formula	symmetry	system	theory	mean atomic volume [A^3/atom]	measured
Na3MgYSe4	P-43m, cubic	-	PET-OMat-S (machine-learned potential)	29.4	-
TiVGeSi3	C2, monoclinic	+0.8% uniaxial strain along [001]	PBE	14.0	-
Hf3Nb2Al3	P63/mcm	-	PBEsol	18.4	-
PbZr3O4H6	Fm-3m, cubic	at 12 GPa	LDA	9.7	-
WSnS2Te2	Imm2, orthorhombic	+1% biaxial strain in the (100) plane	PET-OMat-S (machine-learned potential)	30.4	-
Ga4S3Te3	Immm	at 4 GPa	PET-OMat-S (machine-learned potential)	21.4	-
Nb3ZrN4	Pm-3m, cubic	-	r²SCAN	11.3	-
CrNi3Tl2Se4	P-4m2	-1% uniaxial strain along [001]	PBE	21.6	-
RuNiCuAl	P4mm	+1% uniaxial strain along [001]	PBEsol	12.1	-
LaPt5	P6/mmm, hexagonal	+1.6% uniaxial strain along [1-100]	r²SCAN	18.8	unstrained LaPt5 (P6/mmm): volume 18.42 Å³/atom (diffraction)
InGa2Bi3	P3m1, trigonal	-	PBEsol	33.8	-
In2GaAl3Sb6	Cm, monoclinic	-	PET-MAD-S 1.6 (machine-learned potential)	31.1	-
MgPt	R-3m	-	r²SCAN	16.0	-
AgCuAl2	P3m1, trigonal	-	PBEsol	15.0	-
InAlGe	P63/mmc, hexagonal	at 4 GPa	SevenNet-l3i5 (machine-learned potential)	19.6	-
GdYbAl2O6	P-3m1, trigonal	at 5 GPa	MACE-MPA-0+D3(BJ) (machine-learned potential)	11.6	-
FeCo2NiB4	Pm, monoclinic	-2% biaxial strain in the (010) plane	PET-OMat-S (machine-learned potential)	7.7	-
B6O	R-3m, rhombohedral	+0.8% uniaxial strain along [1-100]	r2SCAN+rVV10	7.3	unstrained B6O (R-3m): volume 7.37 Å³/atom (diffraction)
ilmenite-type ZnSnO3	R-3	-	PET-MAD-S 1.6 (machine-learned potential)	11.4	-
Li2WO4	Fd-3m, cubic	-	SevenNet-l3i5 (machine-learned potential)	11.4	Li2WO4 (C2/c): volume 10.36 Å³/atom (diffraction)
GaB5As6	Pmm2, orthorhombic	-	r2SCAN+D3(BJ)	14.8	-
ZrTaSiGe	Pmm2	-	PET-OMat-S (machine-learned potential)	17.6	-
Fe2CoPt	Amm2, orthorhombic	-1.5% uniaxial strain along [001]	EAM (force field)	11.9	-
Cs2HgInBr6	P4/mmm, tetragonal	-	optB88-vdW	35.1	-
ordered Cd0.5Mg0.5Te	P4/mmm, tetragonal	-	PET-OMat-S (machine-learned potential)	27.9	-
YAlO3	R32, rhombohedral	+2% biaxial strain in the (0001) plane	PBEsol	11.5	unstrained YAlO3 (P63/mmc): volume 12.34 Å³/atom (diffraction)
Ba2Mn3As2O2	I-4m2	-3% uniaxial strain along [110]	MACE-MPA-0 (machine-learned potential)	20.8	-
2H graphite (C)	-	-	GFN1-xTB (tight binding)	8.5	volume 8.82 Å³/atom (diffraction)
Fe2NiB3	Cmcm, orthorhombic	-1.5% biaxial strain in the (001) plane	MACE-MPA-0 (machine-learned potential)	7.7	-
Hf2Ti2C3N	R-3m, rhombohedral	-	RPBE	11.5	-
WO3	Pm-3m, cubic	-1.5% biaxial strain in the (001) plane	BLYP	14.1	unstrained WO3 (P21/c): volume 13.22 Å³/atom (diffraction)
LaLuV2O8	I-4m2	-	PBEsol	13.7	-